{"compound": "Hf2Pt5Rh", "space_group": "Pbam, #55", "method": "DFT-r2SCAN", "states at Fermi level with spin-orbit coupling [per eV per atom]": 0.46, "cohesive energy with spin-orbit coupling [eV/atom]": 6.48}
{"compound": "Ag4Au3Ga", "space_group": "Immm", "method": "DFT-r2SCAN", "mean interband ε2 from 800 to 2500 nm": 31}
{"compound": "Cl4Cs2F2Os", "space_group": "I4/mmm, #139", "system": "189Os Mössbauer spectrum", "method": "r²SCAN+rVV10", "isomer shift against a source of ¹⁸⁹Ir (Os) [mm/s]": 0.95}
{"compound": "MgPrPt", "space_group": "P-62m, #189", "method": "DFT-r2SCAN", "colour CIELAB (L*)": 82, "colour CIELAB (a*)": -6, "colour CIELAB (b*)": 12, "colour CIELAB (C*)": 14}
{"compound": "Br6In2KPu", "space_group": "R3, #146", "method": "r²SCAN+U", "mean Bader basin volume (K) [Å³]": 22.1, "mean Bader basin volume (In) [Å³]": 34.3, "mean Bader basin volume (Pu) [Å³]": 21.8, "mean Bader basin volume (Br) [Å³]": 43.2}
{"compound": "Al2CaP2", "space_group": "P63/mmc, #194", "method": "DFT-r2SCAN", "electron density of states mass [m_e]": 1.5, "effective density of conduction states at 300 K [per cm³]": 4.6e+19, "distance to the next conduction band [eV]": 0.00, "hole mass [m_e]": 0.27, "hole density of states mass [m_e]": 0.36, "effective density of valence states at 300 K [per cm³]": 5.5e+18}
{"compound": "BiHf5", "space_group": "Cmmm, #65", "method": "DFT-r2SCAN", "volume [Å³ per atom]": 22.5}
{"compound": "La3Ag4Sn2Ge2", "space_group": "Immm", "system": "119Sn Mössbauer spectrum", "method": "DFT-r2SCAN", "isomer shift against CaSnO3 or SnO2 (Sn) [mm/s]": 1.79, "quadrupole splitting (Sn) [mm/s]": 1.07, "field gradient Vzz (Sn) [×10²¹ V/m²]": -11.7, "field gradient's asymmetry (Sn)": 0.83}
{"compound": "Al2GaRhSc3Sn2", "space_group": "Amm2, #38", "method": "DFT-r2SCAN", "resistivity times mean free path along worst axis [×10⁻¹⁶ Ω m²]": 30.3}
{"compound": "Te4TiY2", "space_group": "C2/m, #12", "method": "r²SCAN+rVV10", "magnetic moment [μB per atom]": 0.00}
{"compound": "monoclinic tridymite (O2Si)", "space_group": "Cc, #9", "method": "DFT-HSE06", "computed least direct gap [eV]": 7.52, "computed band gap with spin-orbit coupling [eV]": 7.52, "observed": "O2Si (P42/mnm): optical gap 8.75 eV (single crystal, 290 K, optical absorption threshold); O2Si (amorphous, fused silica): band gap 9.0 eV (298 K)"}
{"compound": "Cu3Ni2Sr", "space_group": "P6/mmm, #191", "method": "DFT-r2SCAN", "unscreened plasma energy of free electrons [eV]": 4.33, "plasmonic quality −ε1/ε2 at 633 nm": 0.31, "sunlight absorbed by an opaque piece [%]": 40, "daylight through a 10 nm film [%]": 30, "width of hyperbolic range [eV]": 0.00, "mean interband ε2 from 800 to 2500 nm": 34}
{"compound": "Ba2P4Pd5", "space_group": "Fmmm, #69", "method": "DFT-r2SCAN", "formation energy [eV per atom]": -0.80}
{"compound": "C10H4O2S4", "space_group": "P-1", "method": "r²SCAN+rVV10", "electron effective mass [electron masses]": 3.50}
{"compound": "Ba2Pt4AgAs3", "space_group": "P-4m2", "method": "DFT-r2SCAN", "wavelength (dip in reflectance) [nm]": 410, "reflectance (dip in reflectance) [%]": 35}
{"compound": "Y5Ge2Bi", "space_group": "I4/mcm", "method": "DFT-r2SCAN", "plasma frequency [eV]": 1.78, "rms Fermi velocity [×10⁵ m/s]": 2.28, "resistivity times mean free path [×10⁻¹⁶ Ω m²]": 38.9, "lowest plasma frequency [eV]": 1.61, "highest plasma frequency [eV]": 2.08, "resistivity times mean free path along best axis [×10⁻¹⁶ Ω m²]": 30.3}
{"compound": "LaNi4Sc", "space_group": "F-43m, #216", "method": "DFT-r2SCAN", "formation energy [eV per atom]": -0.32}
{"compound": "Al4Ba2CuPt", "space_group": "Amm2, #38", "method": "DFT-r2SCAN", "interband ε2 (3 eV)": 8.9, "interband ε2 (5 eV)": 5.5}
{"compound": "CuPd4W", "space_group": "Pmmm, #47", "method": "DFT-r2SCAN", "absorption of a small sphere in water (400 to 700 nm) [μm²/μm³]": 10, "absorption of a small sphere in water (700 to 1350 nm) [μm²/μm³]": 3.2}
{"compound": "LiNaO3Sn", "space_group": "C2/m, #12", "method": "DFT-r2SCAN", "energy above hull [meV/atom]": 8, "cohesive energy [eV/atom]": 4.40, "density [g/cm³]": 4.93, "formation energy with spin-orbit coupling [eV/atom]": -1.987}
{"compound": "Cu2Gd2O2STe", "space_group": "P4mm, #99", "method": "DFT-r2SCAN", "computed band gap [eV]": 1.40}
{"compound": "Br8Na2NpSr", "space_group": "P2/m, #10", "method": "r²SCAN+rVV10", "hole mass (at 8° from [101]) [m_e]": 3.6, "hole mass (at 5° from [10−1]) [m_e]": 7.7, "hole mass (along b) [m_e]": 34}
{"compound": "C6H7IO3", "space_group": "P21", "method": "r²SCAN + spin-orbit coupling", "valence spin splitting [meV]": 27, "valence spin splitting coefficient α [eV Å]": 0.22, "conduction spin splitting [meV]": 1}
{"compound": "AlCr6V5", "space_group": "Immm, #71", "method": "DFT-r2SCAN", "nearest neighbours (V–Cr) [Å]": 2.52, "nearest neighbours (Cr–Al) [Å]": 2.63}
{"compound": "IrRu4Ti5", "space_group": "P4/mmm, #123", "method": "DFT-r2SCAN", "permittivity at 633 nm (ε1)": 20, "permittivity at 633 nm (ε2)": 35}
{"compound": "Al3Hf2Ti", "space_group": "P63/mmc, #194", "method": "DFT-r2SCAN", "magnetic moment [μB per atom]": 0.14}
{"compound": "CoFeLa6Mg2", "space_group": "R3m, #160", "method": "DFT-r2SCAN", "states at the Fermi level [per eV per atom]": 1.11}
{"compound": "Gd3OSF5", "space_group": "Pm", "method": "DFT-HSE06", "computed least direct gap [eV]": 4.69}
{"compound": "C4H12O6P2", "space_group": "P-1, #2", "method": "r²SCAN+rVV10", "formation energy [eV per atom]": -0.92}
{"compound": "Al2HfRh", "space_group": "Cmcm, #63", "method": "DFT-r2SCAN", "states at the Fermi level [per eV per atom]": 0.46}
{"compound": "BIr2RuSc", "space_group": "P4/mmm, #123", "method": "DFT-r2SCAN", "plasma frequency [eV]": 4.12, "rms Fermi velocity [×10⁵ m/s]": 5.71, "resistivity times mean free path [×10⁻¹⁶ Ω m²]": 16.8, "lowest plasma frequency [eV]": 3.78, "highest plasma frequency [eV]": 4.71, "resistivity times mean free path along best axis [×10⁻¹⁶ Ω m²]": 13.3}
{"compound": "FrFe2Te3", "space_group": "Cmcm", "method": "r²SCAN+rVV10", "distance to the next valence band of its spin [eV]": 0.00}